Within r2SCAN+rVV10, SrIn$_2$P$_2$ (space group #194) is found to have a calculated least direct gap of 0.77 eV.

Cd$_4$TaNb$_3$O$_{14}$ (space group #166) was studied in HSE06 hybrid DFT, where its calculated least direct gap equals 4.02 eV.

Within HSE06 hybrid DFT, MgCN$_2$ (space group #166) is found to have a calculated least direct gap of 5.96 eV.

Within r2SCANh, CdTe$_2$ (space group #205) is found to have a calculated least direct gap of 1.45 eV, a density of 6.51 g/cm³ and an energy above competing phases of 65 meV/atom.

In$_3$GaSnSe$_3$S (space group #205) was studied in HSE06 hybrid DFT, where its calculated least direct gap equals 1.96 eV.

CdBeSe$_2$ (space group #92) was studied in HSE06 hybrid DFT, where its calculated least direct gap equals 2.88 eV.

Within HSE06 hybrid DFT, A-site-ordered perovskite SrCu$_3$Ti$_4$O$_{12}$ is found to have a calculated least direct gap of 3.36 eV, a density of 5.40 g/cm³ and an energy above competing phases of 20 meV/atom.

Within HSE06 hybrid DFT, La$_6$Be$_3$Sc$_4$Si$_3$O$_{24}$ (space group #220) is found to have a calculated least direct gap of 4.59 eV, a calculated band gap with spin-orbit coupling of 4.57 eV, a density of 5.14 g/cm³ and an energy above competing phases of 95 meV/atom.

pre-perovskite PbTiO$_3$ (space group #87) was studied in HSE06 hybrid DFT, where its calculated least direct gap equals 3.51 eV.

Experiment gives AlAs (F-43m) a band gap of 2.17 eV (300 K, indirect) and a density of 3.79 g/cm³ (298 K). Experiment gives AlAs (zincblende, F-43m) a smallest direct gap of 3.02 eV (300 K, earlier measurement quoted from literature). Within HSE06 hybrid DFT, AlAs (space group #61) is found to have a calculated least direct gap of 2.77 eV, a calculated band gap with spin-orbit coupling of 2.37 eV, a density of 3.51 g/cm³ and an energy above competing phases of 74 meV/atom.

AgCu$_2$Ga$_3$O$_6$ (space group #194) was studied in HSE06 hybrid DFT, where its calculated least direct gap equals 3.18 eV, its calculated band gap with spin-orbit coupling equals 1.81 eV, its density equals 6.59 g/cm³ and its energy above competing phases equals 29 meV/atom.

Within HSE06 hybrid DFT, NaBaSr$_4$GeSe$_5$ (space group #38) is found to have a calculated least direct gap of 2.06 eV and a calculated band gap with spin-orbit coupling of 1.97 eV.

Cd$_2$In$_2$Se$_5$ (space group #5) was studied in HSE06 hybrid DFT, where its calculated least direct gap equals 1.63 eV.

Pr$_4$PdO$_7$ (space group #12) was studied in HSE06 hybrid DFT (remark: 4f levels left out), where its calculated least direct gap equals 2.54 eV.

In the lab, MgO (rock salt, Fm-3m) shows a band gap of 7.83 eV. Within HSE06 hybrid DFT, h-MgO (space group #194) is found to have a calculated least direct gap of 5.04 eV.

Within HSE06 hybrid DFT, SrTi$_2$O$_5$ (space group #59) is found to have a calculated least direct gap of 4.94 eV, a calculated band gap with spin-orbit coupling of 4.94 eV, a density of 3.93 g/cm³ and an energy above competing phases of -7 meV/atom.

K$_2$CuVS$_4$ (space group #70) was studied in HSE06 hybrid DFT, where its calculated least direct gap equals 2.19 eV.

SnSbTe$_2$I (space group #150) was studied in HSE06 hybrid DFT, where its calculated least direct gap equals 1.06 eV.

CaMgAl$_4$O$_8$ (space group #11) was studied in HSE06 hybrid DFT, where its calculated least direct gap equals 7.09 eV, its density equals 3.98 g/cm³ and its energy above competing phases equals 85 meV/atom.

Within HSE06 hybrid DFT, Tl2VO4(AsO4) (space group I-4m2) is found to have a calculated least direct gap of 2.56 eV.

DyGaO$_3$ (space group #206) was studied in HSE06 hybrid DFT (remark: 4f levels left out), where its calculated least direct gap equals 5.20 eV.

Within HSE06 hybrid DFT, Sr3Mn2TiO9 (space group P-3m1) is found to have a calculated least direct gap of 3.01 eV.

In experiments on Lu2Hf2O7 (disordered fluorite, Fm-3m), the density is 9.4 g/cm³ (approximate value). Lu$_2$Hf$_2$O$_7$ (space group #12) was studied in HSE06 hybrid DFT, where its calculated least direct gap equals 5.27 eV and its density equals 10.05 g/cm³.

Y4O5Te (space group P-3m1) was studied in HSE06 hybrid DFT, where its calculated least direct gap equals 1.55 eV and its calculated band gap with spin-orbit coupling equals 1.10 eV.

CsTa2O5F (space group I-4m2) was studied in HSE06 hybrid DFT, where its calculated least direct gap equals 5.45 eV.

Cs$_6$PtGa$_4$S$_{10}$ (space group #12) was studied in HSE06 hybrid DFT, where its calculated least direct gap equals 3.23 eV and its calculated band gap with spin-orbit coupling equals 3.08 eV.

KSr7V4O16TeI (space group Cm) was studied in r2SCAN meta-GGA, where its calculated least direct gap equals 1.99 eV.

Within HSE06 hybrid DFT, Bi$_2$CdSe$_4$ (space group #227) is found to have a calculated least direct gap of 1.81 eV.

Within HSE06 hybrid DFT, RbHgF$_3$ (space group #62) is found to have a calculated least direct gap of 2.58 eV, a density of 6.13 g/cm³ and an energy above competing phases of -18 meV/atom.

Within r2SCAN meta-GGA, TiSiO$_4$ (space group #62) is found to have a calculated least direct gap of 4.60 eV.

Within HSE06 hybrid DFT, AlBF6 (space group Fm-3m) is found to have a calculated least direct gap of 9.78 eV.

CaTi$_5$O$_{11}$ (space group #62) was studied in HSE06 hybrid DFT, where its calculated least direct gap equals 4.50 eV.